First-principles data

When Ta2MoFe (space group P4/mmm) is calculated with PBEsol, the Young's modulus (Voigt–Reuss–Hill average) is 226.1 GPa, the elastic stiffness c11 is 393.0 GPa, the elastic stiffness c12 is 165.3 GPa, the elastic stiffness c13 is 155.6 GPa, the elastic stiffness c33 is 421.9 GPa and the elastic stiffness c44 is 64.22 GPa.

When CMgZn (space group F-43m) (1 + 1 superlattice) is calculated with PBEsol+D3 (remark: doubtful), the effective mass of electrons is 0.09 m₀.

We ran PBEsol on chalcopyrite AgInS2 (space group I-42d) (remark: doubtful: the gap is so narrow that the bands may be inverted) and found that its effective mass of electrons is 0.06 m₀.

We ran vdW-DF2 on S2Se2SnZr (space group Cm) (remark: doubtful: it includes the strain energy of another functional's geometry) and found that its formation energy from the elements is -0.85 eV/atom.

We ran PBEsol on TiTe (space group P-6m2) and found that its average volume per atom is 20.4 Å³ per atom. Experimentally, TiTe (P63/mmc) has a volume of 20.34 Å³/atom (diffraction).

We ran SevenNet-l3i5 (machine-learned potential) on Fe4HfZn (space group F-43m) and found that its GH is 51.63 GPa, its Young's modulus (Voigt–Reuss–Hill average) is 140.5 GPa, its elastic stiffness c11 is 218.0 GPa, its elastic stiffness c12 is 142.3 GPa, its elastic stiffness c44 is 63.59 GPa and its maximum zone-centre vibrational frequency of the computational cell is 419.8 cm⁻¹.

When Y3ZrIr4 (space group P4/mmm) is calculated with LDA, the density of electronic states g(E) within roughly 0.4 eV on either side of the Fermi level is 0.481 states/eV per atom.

We ran optB88-vdW on PdCuTe4 (space group P2/m) (remark: doubtful: it includes the strain energy of another functional's geometry) and found that its formation energy from the elements is -0.15 eV/atom.